Calculated properties

Crystal; Symmetry; Case; experiment; Functional; Remark; Result
BiRhTe; #198; temperature: 300; -; r2SCAN; -; "lattice thermal conductivity in its best direction at 300 K by the Boltzmann equation in r2SCAN 9.63 W/(m K); mean lattice thermal conductivity with one isotope of each element at 300 K by the Boltzmann equation in r2SCAN 9.76 W/(m K); share of the heat-carrying phonons' scattering that is by four-phonon collisions at 300 K by the Boltzmann equation in r2SCAN 3.5 %; free path beyond which half of the heat is carried at 300 K by the Boltzmann equation in r2SCAN 119.3 nm; lattice thermal conductivity along a at 300 K by the Boltzmann equation in r2SCAN 9.63 W/(m K); lattice thermal conductivity along b at 300 K by the Boltzmann equation in r2SCAN 9.63 W/(m K)"
calcite-type GaBO3; #167; temperature: 300; -; r2SCAN; -; "lattice thermal conductivity in its best direction at 300 K by the Boltzmann equation in r2SCAN 17.50 W/(m K); mean lattice thermal conductivity with one isotope of each element at 300 K by the Boltzmann equation in r2SCAN 17.45 W/(m K); share of the heat-carrying phonons' scattering that is by four-phonon collisions at 300 K by the Boltzmann equation in r2SCAN 2.9 %; free path beyond which half of the heat is carried at 300 K by the Boltzmann equation in r2SCAN 39.1 nm; lattice thermal conductivity along a at 300 K by the Boltzmann equation in r2SCAN 16.92 W/(m K); lattice thermal conductivity along b at 300 K by the Boltzmann equation in r2SCAN 16.92 W/(m K)"
Zn2InPSe2; #44; temperature: 300; -; r2SCAN+rVV10; -; "lattice thermal conductivity in its best direction at 300 K by the Boltzmann equation in r2SCAN 14.55 W/(m K); mean lattice thermal conductivity with one isotope of each element at 300 K by the Boltzmann equation in r2SCAN 12.49 W/(m K); share of the heat-carrying phonons' scattering that is by four-phonon collisions at 300 K by the Boltzmann equation in r2SCAN 15.0 %; free path beyond which half of the heat is carried at 300 K by the Boltzmann equation in r2SCAN 132.5 nm; lattice thermal conductivity along a at 300 K by the Boltzmann equation in r2SCAN 14.55 W/(m K); lattice thermal conductivity along b at 300 K by the Boltzmann equation in r2SCAN 13.20 W/(m K)"
YIn5N6; #157; temperature: 300, grain: 50; -; r2SCAN; -; "lattice thermal conductivity in its best direction at 300 K by the Boltzmann equation in r2SCAN 55.87 W/(m K); mean lattice thermal conductivity with one isotope of each element at 300 K by the Boltzmann equation in r2SCAN 50.78 W/(m K); share of the heat-carrying phonons' scattering that is by four-phonon collisions at 300 K by the Boltzmann equation in r2SCAN 6.0 %; free path beyond which half of the heat is carried at 300 K by the Boltzmann equation in r2SCAN 119.4 nm; lattice thermal conductivity along a at 300 K by the Boltzmann equation in r2SCAN 47.86 W/(m K); lattice thermal conductivity along b at 300 K by the Boltzmann equation in r2SCAN 47.86 W/(m K)"
Li2Ca3O4; R-3m; temperature: 300, grain: 20; -; r2SCAN; -; "lattice thermal conductivity in its best direction at 300 K by the Boltzmann equation in r2SCAN 11.13 W/(m K); mean lattice thermal conductivity with one isotope of each element at 300 K by the Boltzmann equation in r2SCAN 10.76 W/(m K); share of the heat-carrying phonons' scattering that is by four-phonon collisions at 300 K by the Boltzmann equation in r2SCAN 9.1 %; free path beyond which half of the heat is carried at 300 K by the Boltzmann equation in r2SCAN 19.2 nm; lattice thermal conductivity along a at 300 K by the Boltzmann equation in r2SCAN 11.13 W/(m K); lattice thermal conductivity along b at 300 K by the Boltzmann equation in r2SCAN 11.13 W/(m K)"
Cs3CuSn4; #59; temperature: 300; -; r2SCAN; -; "lattice thermal conductivity in its best direction at 300 K by the Boltzmann equation in r2SCAN 0.69 W/(m K); mean lattice thermal conductivity with one isotope of each element at 300 K by the Boltzmann equation in r2SCAN 0.41 W/(m K); share of the heat-carrying phonons' scattering that is by four-phonon collisions at 300 K by the Boltzmann equation in r2SCAN 17.3 %; free path beyond which half of the heat is carried at 300 K by the Boltzmann equation in r2SCAN 9.7 nm; lattice thermal conductivity along a at 300 K by the Boltzmann equation in r2SCAN 0.29 W/(m K); lattice thermal conductivity along b at 300 K by the Boltzmann equation in r2SCAN 0.25 W/(m K)"
PbWO4-III; -; temperature: 300; -; r2SCAN; -; "lattice thermal conductivity in its best direction at 300 K by the Boltzmann equation in r2SCAN 0.93 W/(m K); mean lattice thermal conductivity with one isotope of each element at 300 K by the Boltzmann equation in r2SCAN 0.77 W/(m K); share of the heat-carrying phonons' scattering that is by four-phonon collisions at 300 K by the Boltzmann equation in r2SCAN 15.1 %; free path beyond which half of the heat is carried at 300 K by the Boltzmann equation in r2SCAN 1.2 nm; lattice thermal conductivity along a at 300 K by the Boltzmann equation in r2SCAN 0.58 W/(m K); lattice thermal conductivity along b at 300 K by the Boltzmann equation in r2SCAN 0.93 W/(m K)"
CdMnS2; P3m1; temperature: 300; -; r2SCAN; without scattering by spins; "lattice thermal conductivity in its best direction at 300 K by the Boltzmann equation in r2SCAN 9.53 W/(m K); mean lattice thermal conductivity with one isotope of each element at 300 K by the Boltzmann equation in r2SCAN 8.54 W/(m K); lattice thermal conductivity along a at 300 K by the Boltzmann equation in r2SCAN 9.53 W/(m K); lattice thermal conductivity along b at 300 K by the Boltzmann equation in r2SCAN 9.53 W/(m K); lattice thermal conductivity along c at 300 K by the Boltzmann equation in r2SCAN 5.99 W/(m K)"
Y2VO5; Pnma; temperature: 300; -; r2SCAN; without scattering by spins; "lattice thermal conductivity in its best direction at 300 K by the Boltzmann equation in r2SCAN 11.06 W/(m K); mean lattice thermal conductivity with one isotope of each element at 300 K by the Boltzmann equation in r2SCAN 8.03 W/(m K); lattice thermal conductivity along a at 300 K by the Boltzmann equation in r2SCAN 6.09 W/(m K); lattice thermal conductivity along b at 300 K by the Boltzmann equation in r2SCAN 11.06 W/(m K); lattice thermal conductivity along c at 300 K by the Boltzmann equation in r2SCAN 6.89 W/(m K)"
MgGe(BO3)2; #148; temperature: 300; -; r2SCAN; -; "lattice thermal conductivity in its best direction at 300 K by the Boltzmann equation in r2SCAN 21.78 W/(m K); mean lattice thermal conductivity with one isotope of each element at 300 K by the Boltzmann equation in r2SCAN 19.73 W/(m K); share of the heat-carrying phonons' scattering that is by four-phonon collisions at 300 K by the Boltzmann equation in r2SCAN 3.0 %; free path beyond which half of the heat is carried at 300 K by the Boltzmann equation in r2SCAN 40.3 nm; lattice thermal conductivity along a at 300 K by the Boltzmann equation in r2SCAN 21.78 W/(m K); lattice thermal conductivity along b at 300 K by the Boltzmann equation in r2SCAN 21.78 W/(m K)"
chalcopyrite GaAlAs2; I-42d; temperature: 300; Al0.5Ga0.5As (alloy, F-43m): thermal conductivity 11 W/(m K) (alloy); r2SCAN; -; "lattice thermal conductivity in its best direction at 300 K by the Boltzmann equation in r2SCAN 39.82 W/(m K); mean lattice thermal conductivity with one isotope of each element at 300 K by the Boltzmann equation in r2SCAN 40.14 W/(m K); share of the heat-carrying phonons' scattering that is by four-phonon collisions at 300 K by the Boltzmann equation in r2SCAN 8.7 %; free path beyond which half of the heat is carried at 300 K by the Boltzmann equation in r2SCAN 394.5 nm; lattice thermal conductivity along a at 300 K by the Boltzmann equation in r2SCAN 39.82 W/(m K); lattice thermal conductivity along b at 300 K by the Boltzmann equation in r2SCAN 39.82 W/(m K)"
CuAl5S8; #216; temperature: 300; -; r2SCAN; -; "lattice thermal conductivity in its best direction at 300 K by the Boltzmann equation in r2SCAN 7.90 W/(m K); mean lattice thermal conductivity with one isotope of each element at 300 K by the Boltzmann equation in r2SCAN 7.93 W/(m K); share of the heat-carrying phonons' scattering that is by four-phonon collisions at 300 K by the Boltzmann equation in r2SCAN 5.8 %; free path beyond which half of the heat is carried at 300 K by the Boltzmann equation in r2SCAN 93.0 nm; lattice thermal conductivity along a at 300 K by the Boltzmann equation in r2SCAN 7.90 W/(m K); lattice thermal conductivity along b at 300 K by the Boltzmann equation in r2SCAN 7.90 W/(m K)"
Cs2PbGe; #88; -; -; r2SCAN; -; lattice thermal conductivity in its best direction at 300 K by the Boltzmann equation in r2SCAN 0.21 W/(m K)
ScRh(BO3)2; #148; temperature: 300; -; r2SCAN; -; "lattice thermal conductivity in its best direction at 300 K by the Boltzmann equation in r2SCAN 29.08 W/(m K); mean lattice thermal conductivity with one isotope of each element at 300 K by the Boltzmann equation in r2SCAN 26.27 W/(m K); share of the heat-carrying phonons' scattering that is by four-phonon collisions at 300 K by the Boltzmann equation in r2SCAN 2.8 %; free path beyond which half of the heat is carried at 300 K by the Boltzmann equation in r2SCAN 71.4 nm; lattice thermal conductivity along a at 300 K by the Boltzmann equation in r2SCAN 29.08 W/(m K); lattice thermal conductivity along b at 300 K by the Boltzmann equation in r2SCAN 29.08 W/(m K)"
LiAgIn2Te4; #121; temperature: 300; -; r2SCAN; -; "lattice thermal conductivity in its best direction at 300 K by the Boltzmann equation in r2SCAN 2.80 W/(m K); mean lattice thermal conductivity with one isotope of each element at 300 K by the Boltzmann equation in r2SCAN 2.56 W/(m K); share of the heat-carrying phonons' scattering that is by four-phonon collisions in r2SCAN at 300 K 30 %; free path beyond which half of the heat is carried at 300 K by the Boltzmann equation in r2SCAN 79.5 nm; lattice thermal conductivity along a at 300 K by the Boltzmann equation in r2SCAN 2.80 W/(m K); lattice thermal conductivity along b at 300 K by the Boltzmann equation in r2SCAN 2.80 W/(m K)"
Cs4TlPb2BiO6; P21; temperature: 300; -; r2SCAN; -; "lattice thermal conductivity in its best direction at 300 K by the Boltzmann equation in r2SCAN 0.66 W/(m K); mean lattice thermal conductivity with one isotope of each element at 300 K by the Boltzmann equation in r2SCAN 0.59 W/(m K); share of the heat-carrying phonons' scattering that is by four-phonon collisions at 300 K by the Boltzmann equation in r2SCAN 16.3 %; free path beyond which half of the heat is carried at 300 K by the Boltzmann equation in r2SCAN 20.0 nm; lattice thermal conductivity along a at 300 K by the Boltzmann equation in r2SCAN 0.59 W/(m K); lattice thermal conductivity along b at 300 K by the Boltzmann equation in r2SCAN 0.66 W/(m K)"
MgCd2As2; #142; temperature: 300; -; r2SCAN+rVV10; -; "lattice thermal conductivity in its best direction at 300 K by the Boltzmann equation in r2SCAN 0.87 W/(m K); mean lattice thermal conductivity with one isotope of each element at 300 K by the Boltzmann equation in r2SCAN 0.81 W/(m K); share of the heat-carrying phonons' scattering that is by four-phonon collisions at 300 K by the Boltzmann equation in r2SCAN 13.7 %; free path beyond which half of the heat is carried at 300 K by the Boltzmann equation in r2SCAN 47.6 nm; lattice thermal conductivity along a at 300 K by the Boltzmann equation in r2SCAN 0.87 W/(m K); lattice thermal conductivity along b at 300 K by the Boltzmann equation in r2SCAN 0.87 W/(m K)"
RaLa2Al2O7; #139; temperature: 300; -; r2SCAN; -; "lattice thermal conductivity in its best direction at 300 K by the Boltzmann equation in r2SCAN 5.80 W/(m K); mean lattice thermal conductivity with one isotope of each element at 300 K by the Boltzmann equation in r2SCAN 5.31 W/(m K); share of the heat-carrying phonons' scattering that is by four-phonon collisions at 300 K by the Boltzmann equation in r2SCAN 15.7 %; free path beyond which half of the heat is carried at 300 K by the Boltzmann equation in r2SCAN 52.2 nm; lattice thermal conductivity along a at 300 K by the Boltzmann equation in r2SCAN 5.80 W/(m K); lattice thermal conductivity along b at 300 K by the Boltzmann equation in r2SCAN 5.80 W/(m K)"
Al4CO4; Cmc21; -; -; r2SCAN; -; "lattice thermal conductivity in its best direction at 300 K by the Boltzmann equation in r2SCAN 59.75 W/(m K); rise in the lattice thermal conductivity in r2SCAN at 300 K with one isotope of each element 0.2 %"
NaMgAs; P4/nmm; temperature: 300; -; r2SCAN+rVV10; -; "lattice thermal conductivity in its best direction at 300 K by the Boltzmann equation in r2SCAN 3.17 W/(m K); mean lattice thermal conductivity with one isotope of each element at 300 K by the Boltzmann equation in r2SCAN 2.74 W/(m K); share of the heat-carrying phonons' scattering that is by four-phonon collisions at 300 K by the Boltzmann equation in r2SCAN 17.5 %; free path beyond which half of the heat is carried at 300 K by the Boltzmann equation in r2SCAN 10.3 nm; lattice thermal conductivity along a at 300 K by the Boltzmann equation in r2SCAN 3.17 W/(m K); lattice thermal conductivity along b at 300 K by the Boltzmann equation in r2SCAN 3.17 W/(m K)"
PaBeCSb; #129; temperature: 300; -; r2SCAN; -; "lattice thermal conductivity in its best direction at 300 K by the Boltzmann equation in r2SCAN 12.90 W/(m K); mean lattice thermal conductivity with one isotope of each element at 300 K by the Boltzmann equation in r2SCAN 9.18 W/(m K); share of the heat-carrying phonons' scattering that is by four-phonon collisions at 300 K by the Boltzmann equation in r2SCAN 12.7 %; free path beyond which half of the heat is carried at 300 K by the Boltzmann equation in r2SCAN 24.5 nm; lattice thermal conductivity along a at 300 K by the Boltzmann equation in r2SCAN 12.90 W/(m K); lattice thermal conductivity along b at 300 K by the Boltzmann equation in r2SCAN 12.90 W/(m K)"
ZnGaGeN3; #8; temperature: 300, grain: 20; -; r2SCAN; -; "lattice thermal conductivity in its best direction at 300 K by the Boltzmann equation in r2SCAN 79.42 W/(m K); mean lattice thermal conductivity with one isotope of each element at 300 K by the Boltzmann equation in r2SCAN 81.32 W/(m K); share of the heat-carrying phonons' scattering that is by four-phonon collisions at 300 K by the Boltzmann equation in r2SCAN 3.6 %; free path beyond which half of the heat is carried at 300 K by the Boltzmann equation in r2SCAN 326.5 nm; lattice thermal conductivity along a at 300 K by the Boltzmann equation in r2SCAN 73.25 W/(m K); lattice thermal conductivity along b at 300 K by the Boltzmann equation in r2SCAN 79.42 W/(m K)"
BiTeI; R-3m; temperature: 300; BiTeI (P3m1): thermal conductivity 0.86 W/(m K) (in the basal plane, 295 K, less the electrons' part); r2SCAN+rVV10; -; "lattice thermal conductivity in its best direction at 300 K by the Boltzmann equation in r2SCAN 3.16 W/(m K); mean lattice thermal conductivity with one isotope of each element at 300 K by the Boltzmann equation in r2SCAN 2.32 W/(m K); share of the heat-carrying phonons' scattering that is by four-phonon collisions at 300 K by the Boltzmann equation in r2SCAN 13.2 %; free path beyond which half of the heat is carried at 300 K by the Boltzmann equation in r2SCAN 21.6 nm; lattice thermal conductivity along a at 300 K by the Boltzmann equation in r2SCAN 3.16 W/(m K); lattice thermal conductivity along b at 300 K by the Boltzmann equation in r2SCAN 3.16 W/(m K)"
La6(B3O9)(BO3)3; Pm; temperature: 300; -; r2SCAN; -; "lattice thermal conductivity in its best direction at 300 K by the Boltzmann equation in r2SCAN 2.11 W/(m K); mean lattice thermal conductivity with one isotope of each element at 300 K by the Boltzmann equation in r2SCAN 1.88 W/(m K); share of the heat-carrying phonons' scattering that is by four-phonon collisions at 300 K by the Boltzmann equation in r2SCAN 16.0 %; free path beyond which half of the heat is carried at 300 K by the Boltzmann equation in r2SCAN 28.7 nm; lattice thermal conductivity along a at 300 K by the Boltzmann equation in r2SCAN 1.70 W/(m K); lattice thermal conductivity along b at 300 K by the Boltzmann equation in r2SCAN 2.11 W/(m K)"
MgGeN2; #122; temperature: 300, grain: 20; -; r2SCAN+rVV10; -; "lattice thermal conductivity in its best direction at 300 K by the Boltzmann equation in r2SCAN 72.48 W/(m K); mean lattice thermal conductivity with one isotope of each element at 300 K by the Boltzmann equation in r2SCAN 76.91 W/(m K); share of the heat-carrying phonons' scattering that is by four-phonon collisions at 300 K by the Boltzmann equation in r2SCAN 1.8 %; free path beyond which half of the heat is carried at 300 K by the Boltzmann equation in r2SCAN 195.8 nm; lattice thermal conductivity along a at 300 K by the Boltzmann equation in r2SCAN 66.84 W/(m K); lattice thermal conductivity along b at 300 K by the Boltzmann equation in r2SCAN 66.84 W/(m K)"
ZnAlAsSe; #25; temperature: 300; -; r2SCAN+rVV10; -; "lattice thermal conductivity in its best direction at 300 K by the Boltzmann equation in r2SCAN 20.02 W/(m K); mean lattice thermal conductivity with one isotope of each element at 300 K by the Boltzmann equation in r2SCAN 17.25 W/(m K); share of the heat-carrying phonons' scattering that is by four-phonon collisions at 300 K by the Boltzmann equation in r2SCAN 11.9 %; free path beyond which half of the heat is carried at 300 K by the Boltzmann equation in r2SCAN 173.5 nm; lattice thermal conductivity along a at 300 K by the Boltzmann equation in r2SCAN 15.64 W/(m K); lattice thermal conductivity along b at 300 K by the Boltzmann equation in r2SCAN 20.02 W/(m K)"
B8 MgTe; -; -; -; r2SCAN+rVV10; -; lattice thermal conductivity in its best direction at 300 K by the Boltzmann equation in r2SCAN 3.75 W/(m K)
K3Na2LiAsP17; P1; temperature: 300; -; r2SCAN; -; "lattice thermal conductivity in its best direction at 300 K by the Boltzmann equation in r2SCAN 0.34 W/(m K); mean lattice thermal conductivity with one isotope of each element at 300 K by the Boltzmann equation in r2SCAN 0.32 W/(m K); share of the heat-carrying phonons' scattering that is by four-phonon collisions at 300 K by the Boltzmann equation in r2SCAN 25.4 %; free path beyond which half of the heat is carried at 300 K by the Boltzmann equation in r2SCAN 9.9 nm; lattice thermal conductivity along a at 300 K by the Boltzmann equation in r2SCAN 0.32 W/(m K); lattice thermal conductivity along b at 300 K by the Boltzmann equation in r2SCAN 0.33 W/(m K)"
Ba2Ge; #62; -; -; r2SCAN; -; lattice thermal conductivity in its best direction at 300 K by the Boltzmann equation in r2SCAN 0.84 W/(m K)
Ag2MgSnSe4; #82; temperature: 300; -; r2SCAN; -; "lattice thermal conductivity in its best direction at 300 K by the Boltzmann equation in r2SCAN 0.62 W/(m K); mean lattice thermal conductivity with one isotope of each element at 300 K by the Boltzmann equation in r2SCAN 0.61 W/(m K); share of the heat-carrying phonons' scattering that is by four-phonon collisions in r2SCAN at 300 K 36 %; free path beyond which half of the heat is carried at 300 K by the Boltzmann equation in r2SCAN 18.4 nm; lattice thermal conductivity along a at 300 K by the Boltzmann equation in r2SCAN 0.62 W/(m K); lattice thermal conductivity along b at 300 K by the Boltzmann equation in r2SCAN 0.62 W/(m K)"
AlSiCN; #160; temperature: 300; -; r2SCAN; -; "lattice thermal conductivity in its best direction at 300 K by the Boltzmann equation in r2SCAN 278.69 W/(m K); mean lattice thermal conductivity with one isotope of each element at 300 K by the Boltzmann equation in r2SCAN 268.82 W/(m K); share of the heat-carrying phonons' scattering that is by four-phonon collisions at 300 K by the Boltzmann equation in r2SCAN 1.5 %; free path beyond which half of the heat is carried at 300 K by the Boltzmann equation in r2SCAN 236.1 nm; lattice thermal conductivity along a at 300 K by the Boltzmann equation in r2SCAN 278.69 W/(m K); lattice thermal conductivity along b at 300 K by the Boltzmann equation in r2SCAN 278.69 W/(m K)"
Ge2IrO6; #136; temperature: 300; -; r2SCAN; without scattering by spins; "lattice thermal conductivity in its best direction at 300 K by the Boltzmann equation in r2SCAN 38.58 W/(m K); mean lattice thermal conductivity with one isotope of each element at 300 K by the Boltzmann equation in r2SCAN 33.66 W/(m K); lattice thermal conductivity along a at 300 K by the Boltzmann equation in r2SCAN 30.03 W/(m K); lattice thermal conductivity along b at 300 K by the Boltzmann equation in r2SCAN 30.03 W/(m K); lattice thermal conductivity along c at 300 K by the Boltzmann equation in r2SCAN 38.58 W/(m K)"